compound & symmetry & case & experiment & method & remark & result \\
\hline
TiMo$_2$ & #69 & zirconium substitutional on titanium (ZrTi), 25% Zr-doped & - & r2SCAN & - & D(E) averaged from about 0.4 eV below to about 0.4 eV above E$_F$ 0.909 states/eV per atom \\
TaVO5 & P21/m & (010) surface, 9.3 Å film & - & PBE & - & calculated minimum vertical band gap 1.246 eV \\
Al$_2$AsSb & #160 & - & - & SCAN & - & effective mass of electrons 0.11 mₑ \\
LiNbO3-type lithium metatantalate & - & neutral lithium self-interstitial (Li$_\text{i}$), 40-atom host supercell & undoped LiTaO3 (R3c): band gap 4.5 eV (UV absorption edge) & LDA & - & calculated widest DOS gap near the Fermi level E$_F$ 3.339 eV; calculated HOMO-LUMO gap 0.000 eV \\
BiSbTe$_3$ & #166 & two-dimensional (2D) nanosheet, 3L & - & r2SCAN+D4 & - & cleaving energy 0.26 J m-2 \\
YTi$_3$O$_6$ & #146 & - & - & PBEsol & doubtful: it includes the strain energy of another functional's geometry & ΔE$_{mix}$ vs. R$\bar{3}$c Y$_2$O$_3$ and R$\bar{3}$c Ti$_2$O$_3$ 80.33 meV per atom \\
PbSe & Cmcm & sheet, 2 layers & - & PW91 & - & valence band maximum below the vacuum level 4.47 eV \\
Li$_{16}$Nb$_2$N$_8$O & #148 & sulfur substitutional on nitrogen (SN) (site 1 of 2), site fraction 1/8 & - & RPBE & - & calculated widest DOS gap near the Fermi level E$_F$ 2.480 eV; calculated HOMO-LUMO gap 0.398 eV \\
HfTi$_2$N$_3$ & #139 & neutral hafnium-on-titanium antisite (HfTi), 30-atom host supercell & - & PBE & - & D(E) averaged from about 0.4 eV below to about 0.4 eV above E$_F$ 0.372 states/eV per atom \\
ScInN2 & R-3m & (10-10) surface, 3.8 Å film & - & PBEsol & - & avg. NN distance r$_{NN}$ 2.121 angstrom; film thickness measured between the outermost atomic centers 2.380 angstrom; shortest interatomic distance 2.051 angstrom \\
MgCdS$_2$ (11$\bar{2}$0) surface & #166 & slab thickness = 15.2 Å & - & HSE06@PBE & - & valence band maximum below the vacuum level 5.79 eV \\
MoGeSi & #107 & - & - & PET-OMat-S (machine-learned potential) & - & bulk modulus 175 GPa \\
HfZr$_3$O$_8$ & #121 & neutral zirconium self-interstitial (Zr$_\text{i}$), vs. pure elements, 24 atoms/cell & - & PET-OMat-S (machine-learned potential) & - & ΔE$_f$ 3.16 eV \\
SnSiGe2O8 & P-1 & - & - & SevenNet-0 (machine-learned potential) & - & V/N 10.0 Å3/atom \\
YNi$_2$Rh$_3$ & #65 & - & - & rSCAN & - & D(E) averaged from about 0.4 eV below to about 0.4 eV above E$_F$ 1.269 states/eV per atom \\
MnTiAsSb (11$\bar{2}$0) surface & #156 & slab thickness = 5.6 Å & - & PBEsol & - & magnetic moment per atom 0.87 μB per atom \\
body-centered cubic elemental lithium & - & neutral lithium self-interstitial (Li$_\text{i}$), 54-atom host supercell & - & WC & - & D(E) averaged from about 0.4 eV below to about 0.4 eV above E$_F$ 0.465 states/eV per atom \\
HfSiO4 & I41/amd & - & volume 10.73 Å³/atom (diffraction) & PET-MAD-S 1.6 (machine-learned potential) & - & V/N 10.8 Å3/atom \\
Li$_2$NbO$_2$ & #164 & - & - & PBEsol & - & D(E) averaged from about 0.4 eV below to about 0.4 eV above E$_F$ 0.193 states/eV per atom \\
Cr3Ge2 & P-6m2 & Ga substituting for Ge (3-fold site), 1 in 12 & - & rVV10 & - & D(E) averaged from about 0.4 eV below to about 0.4 eV above E$_F$ 0.749 states/eV per atom \\
Sb2SeTe2 & Pm & sheet, 2 layers & - & PBE+D3(BJ) & doubtful & valence band maximum below the vacuum level 4.97 eV \\
SnSi$_4$C$_5$ & #160 & - & - & HSE06 & - & calculated widest DOS gap near the Fermi level E$_F$ 1.560 eV; calculated HOMO-LUMO gap 1.560 eV \\
elemental iron & - & (001)-oriented slab, approximately 14 Å thick, with Co on the outermost Fe sites & - & PBEsol & doubtful & magnetic moment per atom 0.93 μB per atom \\
TaNb2AsP2 & Cm & - & - & MACE-MPA-0 (machine-learned potential) & - & bulk modulus 207 GPa \\